Crystal & Symmetry & System & experimental value & Functional & Remark & Result \\
\hline
SrHF & F$\bar{4}$3m & fixed BaHF cell & - & DFT (PBEsol) & - & lowest Γ-point phonon frequency excluding acoustic modes (imaginary reported as negative) 109.5 cm⁻¹; mean clamped-ion dielectric constant 2.687; zero-frequency electronic refractive index (directional average) 1.639; birefringence Δn (n$_{e}$ − n$_{o}$) 0.000 \\
TiTaGeSi$_{3}$ & C2 & P = 3 GPa & - & DFT (PBEsol) & - & a-axis lattice constant 4.791 Å; unit-cell edge length b 8.262 Å; c-axis length 4.923 Å; theoretical density 7.519 g/cm³; nearest-neighbor distance averaged over all atoms 2.543 Å; minimum first-shell distance around Ta 2.577 Å \\
Bi$_{2}$RuFeO$_{6}$ & R3 & - & - & DFT (PBE) & - & DOS near E$_{F}$ (about ±0.2 eV) 0.667 states/eV per atom; spin polarisation near the Fermi level 39.97 %; largest local spin magnetic moment μ$_{spin}$ 3.491 μB \\
GaP & - & under biaxial strain of -2% in the (110) plane & - & DFT-LDA & - & lowest Γ-point phonon frequency excluding acoustic modes (imaginary reported as negative) 375.6 cm⁻¹ \\
CuAsF$_{4}$ & Cmmm & P = 6 GPa & - & DFT (PBEsol) & doubtful & DOS near E$_{F}$ (about ±0.2 eV) 0.490 states/eV per atom \\
ZrSSe & - & two-dimensional structure, +0.5% equibiaxial in-plane strain & - & DFT (PBEsol) & - & energy difference ΔE with respect to the unstrained lattice 0.338 meV atom⁻¹; mean normal membrane stress (tension positive) 0.433 N/m \\
Fe2SbPSe6 & - & sheet, on the lattice of Mn2SbPSe6 & - & DFT (PBE) & - & DOS near E$_{F}$ (about ±0.2 eV) 0.755 states/eV per atom; spin polarisation near the Fermi level -81.79 %; largest local spin magnetic moment μ$_{spin}$ 0.892 μB \\
GeSi3 & P2/m & +2.4% biaxial strain in the (001) plane, other dimensions held & Si0.75Ge0.25 (diamond-type random alloy, Fd-3m): highest zone-centre phonon 502 cm⁻¹ (film, 300 K, Raman scattering) & GFN1-xTB (tight binding) & without LO-TO splitting & highest optical phonon frequency at Γ 409 cm⁻¹ \\
Sn$_{2}$PtS$_{5}$Se & P3m1 & uniaxially strained by +1% along [0001] & - & r²SCAN+rVV10 & doubtful: it includes the strain energy of another functional's geometry & energy difference ΔE with respect to the unstrained lattice -1.806 meV atom⁻¹ \\
A15 V$_{3}$Co & - & fixed V$_{3}$Rh cell & - & optB86b-vdW & - & largest local spin magnetic moment μ$_{spin}$ 0.000 μB \\
hcp Cd & - & -4.5% biaxial strain in (10$\bar{1}$0), no Poisson relaxation & - & DFT (PBEsol) & - & lowest Γ-point phonon frequency excluding acoustic modes (imaginary reported as negative) 46.05 cm⁻¹ \\
InAuSb$_{2}$ & P3m1 & - & - & DFT (PBE) & - & DOS near E$_{F}$ (about ±0.2 eV) 0.597 states/eV per atom; average Fermi velocity 5.791 10⁵ m/s \\
WRuO$_{4}$ & Cmmm & - & - & DFT (PBEsol) & - & V/N 10.7 Å3/atom \\
β-Ge$_{3}$N$_{4}$ & P6$_{3}$/m & under biaxial strain of +0.75% in the (0001) plane & - & PBE+D3(BJ) & doubtful: it includes the strain energy of another functional's geometry & energy difference ΔE with respect to the unstrained lattice 0.287 meV atom⁻¹ \\
AuInO$_{2}$ & R$\bar{3}$m & - & - & DFT (r2SCAN) & - & lowest Γ-point phonon frequency excluding acoustic modes (imaginary reported as negative) 96.55 cm⁻¹ \\
Ba$_{2}$S$_{3}$ & I4$_{1}$md & uniaxially strained by +4.5% along [001] & - & HSE06@PBE & - & calculated band-gap energy 2.59 eV \\